Computed values

## Ba₂CdSe₂F₂ in P-4m2
DFT-r2SCAN results
lattice constant a: 4.290 Å
lattice constant c: 9.551 Å

## Sr₂SiO₄ in Fddd, tin at the silicon position, 1 of 6 replaced
SevenNet-0 (machine-learned potential) results
substitution energy: 4.9 eV

## V₂Sn(1 0 0) surface in I4/mmm, film thickness 8.1 Å
MACE-MPA-0 (machine-learned potential) results
surface energy: 1.7 J/m2

## MnFe₅PdNi₃ in P4mm, molybdenum at the iron position (site 2 of 5), x_Mo = 10%
DFT-r2SCAN results
density of states within about 0.4 eV of the Fermi level: 0.701 states/eV per atom
spin polarisation near the Fermi level: -31.33 %
net spin moment of the cell: 36.32 μB
largest spin moment on one atom: 3.540 μB

## VPd in Pnma
MEAM (force field) results
remark: without LO-TO splitting
top optical phonon: 254 cm-1

## In2B2As3Sb in Cm, (010) surface, 7.4 Å film
HSEsol results
calculated smallest direct gap: 1.244 eV

## KMnCO3F in P-6c2, neutral K vacancy, 42-atom cell, from the pure elements
TM results
remark: not the ground state; doubtful: it includes the strain energy of another functional's geometry
defect formation energy: 3.1 eV

## Pd₂SnP in Pnma
PET-MAD-S 1.6 (machine-learned potential) results
shear modulus (Hill average): 36.00 GPa
Young's modulus (Hill average): 97.69 GPa
Poisson's ratio (Hill average): 0.357
longitudinal speed of sound in a polycrystal: 4.385 km/s
transverse speed of sound in a polycrystal: 2.068 km/s
elastic Debye temperature: 265.0 K

## ZrTaSi in I4/mmm
DFT-r2SCAN results
volume: 18 Å³/atom

## Mo₂SSe₂Te in Cm, 2D form, 2L
HSE06+D3 results
calculated smallest direct gap: 1.718 eV

## W3MoS7Se in Pm, sheet, 2 layers
DFT (LDA) results
remark: doubtful
ionization energy: 5.3 eV

## La₄Cs₄Se₃STe₄ in R3m
DFT-PBEsol results
transverse speed of sound in a polycrystal: 1.800 km/s
elastic Debye temperature: 177.9 K

## NaCrF₆ in Fm-3m
SevenNet-l3i5 (machine-learned potential) results
volume: 18 Å³/atom

## Al₅Se₈, film with its surfaces parallel to the (001) planes, ca. 10 Å thick
DFT (LDA) results
work function: 5.9 eV

## Al₄Zr₂C₅ in R-3m
MS1 results
density of states within about 0.4 eV of the Fermi level: 0.138 states/eV per atom

## AuAgBiSe₃ in P2₁/m
r²SCAN+rVV10 results
density of states within about 0.4 eV of the Fermi level: 0.396 states/eV per atom

## Fe5RhPt2 in I4/mmm, Mn substituting for Rh, 1 in 4
DFT-r2SCAN results
density of states within about 0.4 eV of the Fermi level: 0.781 states/eV per atom
spin polarisation near the Fermi level: -56.38 %
net spin moment of the cell: 68.09 μB
largest spin moment on one atom: 3.684 μB

## CoPt₂Ni₃(0 1 0) surface in Cm, film thickness 6.6 Å
HISS results
work function: 4.4 eV

## Ti₂Ru in P4/mmm
AM05 results
density of states within about 0.4 eV of the Fermi level: 0.841 states/eV per atom

## Pb₃SnS₄ in Pm, bismuth at the tin position, 1 of 4 replaced
DFT (LDA) results
remark: doubtful: it includes the strain energy of another functional's geometry
substitution energy: 0.5 eV

## Li₃TeF in Pm-3m
DFT-HSE06 results
volume: 15 Å³/atom

## PdCu2Se4 in Imma, neutral Pd vacancy, 28-atom cell
DFT (LDA) results
density of states within about 0.4 eV of the Fermi level: 0.557 states/eV per atom

## CdIn₂O₄ in I4₁/amd, silver at the cadmium position, 1 of 4 replaced
DFT-r2SCAN results
calculated widest gap near the Fermi level: 0.844 eV
calculated gap between filled and empty levels: 0.000 eV

## Cd₂OS in P3m1, neutral sulfur vacancy defect, 36-atom supercell, elemental reference states
DFT-r2SCAN results
defect formation energy: 1.5 eV

## Zr₂PtPdGa₂ in P-6m2, neutral platinum-on-zirconium antisite defect, 36-atom supercell
DFT-r2SCAN results
density of states within about 0.4 eV of the Fermi level: 0.558 states/eV per atom

## CuGa₃As₂Se₂ in P-4m2, sulfur at the arsenic position, 1 of 8 replaced
DFT-HSE06 results
calculated widest gap near the Fermi level: 0.721 eV
calculated gap between filled and empty levels: 0.000 eV

## Sc₄AgZn₂In in R-3m, tin at the zinc position, 1 of 8 replaced
M06-SX results
density of states within about 0.4 eV of the Fermi level: 0.436 states/eV per atom

## Ba₃SnTe₄ in Pmm2
DFT-PBEsol results
calculated band gap: 1.1 eV

## Mg₄Zr₄Pd₃AuIn₄ in P-43m
DFT-r2SCAN results
volume: 20 Å³/atom

## Ni₅AlSe₂, neutral selenium-on-nickel antisite defect (10-fold site) in a sheet, 32-atom supercell
DFT (LDA) results
density of states within about 0.4 eV of the Fermi level: 0.558 states/eV per atom

## CrRh₅(0 1 0) surface in Cmmm, film thickness 16.8 Å
DFT-PBEsol results
density of states within about 0.2 eV of the Fermi level: 1.116 states/eV per atom
spin polarisation near the Fermi level: 18.90 %
largest spin moment on one atom: 1.265 μB

## CsCuBr3 in C2221, neutral Cu vacancy, 40-atom cell
DFT-HSE06 results
calculated widest gap near the Fermi level: 0.471 eV
largest spin moment on one atom: 0.587 μB
lab value: undoped CsCuBr3 (orthorhombic, face-sharing octahedral dimers, C2221): band gap = 1.8 eV (powder, 300 K, diffuse reflectance UV-Vis)